DFT results

zircon-type O₄PSc in I4₁/amd, As_P, sublattice concentration 1/6 by GGA-PBE → calculated widest gap near the Fermi level 4.042 eV, calculated gap between filled and empty levels 4.042 eV [lab value: undoped O4PSc (I41/amd): optical gap 7.5 eV (powder, exciton peak in VUV luminescence excitation spectrum)]
Ge₂LaNi₂ in I4/mmm by GGA-PBE → density of states within about 0.2 eV of the Fermi level 0.787 states/eV per atom
C₃GeSi₄ in P4̄3m, neutral Siᵢ, relative to the pure elements, supercell of 32 atoms by GGA-PBE → formation energy 2.39 eV
ordered Cd₀.₂₅Hg₀.₇₅Se in P4̄2m, neutral V_Hg (site 2 of 2), -0.5% biaxial strain in the (001) plane, 32-atom supercell by GGA-PBEsol → mean outward shift of the defect site's first shell of neighbours -0.275 Å, largest shift of a host atom 0.276 Å
face-centered cubic Co, (311) surface plane, 13.8 Å slab by GGA-PBEsol (remark: doubtful) → density of states at the Fermi level 1.187 states/eV per atom
gamma-O₇Si₂Y₂, (010) surface plane, 5.4 Å slab by rev-vdW-DF2 → calculated smallest direct gap 3.574 eV
Li2AgSb in Cmcm, Te substituting for Sb, 1 in 8 by GGA-PBE → substitution energy -0.36 eV
AlN, film, in (112̄0) orientation,, thickness of about 8 Å, with substitution of the outermost Al by In by vdW-DF-cx → ionization potential 4.92 eV